orthorhombic NbWMoSi6 in Fmm2 by PBE -> electronic density of states near the Fermi level (within about 0.4 eV) 0.255 states/eV per atom
alpha-beryllia by GLLB-SC -> computed minimum vertical band gap 11.29 eV; vs experiment: band gap = 10.6 eV (wurtzite)
α-silver gallium oxide, (11-20) surface, thickness t = 7.5 Å by PBEsol -> ionization energy 5.24 eV
NbSiC2 in P3m1, N substituting for C (next to 4 Si), 1 in 16 by PBE -> electronic density of states near the Fermi level (within about 0.4 eV) 0.324 states/eV per atom